Computed values

formula  symmetry  case  method  remark  result  experiment
LaLiSTe  R-3m, no. 166  -  SevenNet-0 (machine-learned potential)  -  lowest optical phonon at the zone centre (negative if imaginary) 48.44 cm⁻¹  -
BN  Fmm2, no. 42  P = 0.5 GPa  r²SCAN+rVV10  -  lattice constant a 2.503 Å; lattice constant b 6.457 Å; lattice constant c 4.327 Å; density 2.357 g/cm³; mean distance to the nearest neighbour 1.443 Å; shortest distance from N to its first shell of neighbours 1.443 Å  BN (cubic (borazon), F-43m) at ambient pressure: density = 3.45 g/cm³ (single crystal)
Al4GeSiO10  Amm2, no. 38  -  r²SCAN+D3(BJ)  doubtful: it includes the strain energy of another functional's geometry  formation energy -2.94 eV per atom  -
SrCd2Al3  P6/mmm, no. 191  -  optB88-vdW  -  density of states within about 0.2 eV of the Fermi level 0.434 states/eV per atom  -
Mg2Sc6O  Fm-3m, no. 225  -  MACE-MPA-0 (machine-learned potential)  -  lowest optical phonon at the zone centre (negative if imaginary) 73.75 cm⁻¹  -
MnCoPtNi  Pmmm  +1.5% biaxial strain in the (001) plane  r²SCAN  -  volume 13.0 Å³ per atom  -
Cd3Zn2Sn  P4/mmm, no. 123  -  LDA  doubtful  density of states within about 0.2 eV of the Fermi level 0.382 states/eV per atom  -
wurtzite ZnO  P6_3mc, no. 186  [1-100], [11-20] shear strain component = +3.6%  GGA-PBEsol  -  calculated band gap 0.68 eV  unstrained ZnO (wurtzite, P63mc): band gap = 3.37 eV (bulk)
SnSeTe  P-3m1  -  LDA  -  lowest optical phonon at the zone centre (negative if imaginary) 38.02 cm⁻¹  -
TiNiPd2  P4/mmm  -  TM  -  formation energy -0.54 eV per atom  -
Co7Al  Fm-3m, no. 225  -  PBEsol+DMFT  -  largest lasting moment of a d shell in the paramagnet 0.723 μB; largest instantaneous moment of a d shell 1.642 μB; mass enhancement of the quasiparticles 2.067  -
Ba9TeSe2  C2/m  -  r²SCAN  -  volume 55.7 Å³ per atom  -
ZrHf2Se4Te2  P3m1, no. 156  -  optB88-vdW  -  volume 27.7 Å³ per atom  -
AlPOSe3  P1  -  r²SCAN  without LO-TO splitting  highest zone-center phonon frequency 966 cm⁻¹  -
IrAlCu2  P4mm, no. 99  -  HSE  without LO-TO splitting  highest zone-center phonon frequency 341 cm⁻¹  -
Ba3SrAg4Se6  Cm, no. 8  -  HSE  -  calculated smallest direct gap 1.989 eV  -
Sc6Ag4AlIn  I4/mmm, no. 139  -  r²SCAN+rVV10  -  formation energy -0.37 eV per atom  -
MgCdSn2P4  I-4, no. 82  -  r²SCAN+D3(BJ)-ATM  -  calculated band gap 1.38 eV  -
MgO  P4_2/mnm, no. 136  -  rigid-ion Morse (force field)  -  volume 12.6 Å³ per atom  MgO (Fm-3m): volume = 9.33 Å³/atom (diffraction)
ZrTe2  Fd-3m, no. 227  -  GGA-PBEsol  -  calculated band gap 0.00 eV  -
K3TaSeTe3  R3m, no. 160  -  revTPSS  doubtful: it includes the strain energy of another functional's geometry  formation energy -0.87 eV per atom  -
ordered ZnS0.2Se0.8  I4/mmm, no. 139  -  GGA-PBEsol  -  density of states within about 0.2 eV of the Fermi level 0.319 states/eV per atom  -
ordered Zr0.5Hf0.5N  R-3m, no. 166  -  WC  -  density of states within about 0.2 eV of the Fermi level 0.319 states/eV per atom; mean Fermi velocity 8.435 10⁵ m/s  -
TiZn  P4/mmm, no. 123  -  OFR2  -  volume 14.9 Å³ per atom  -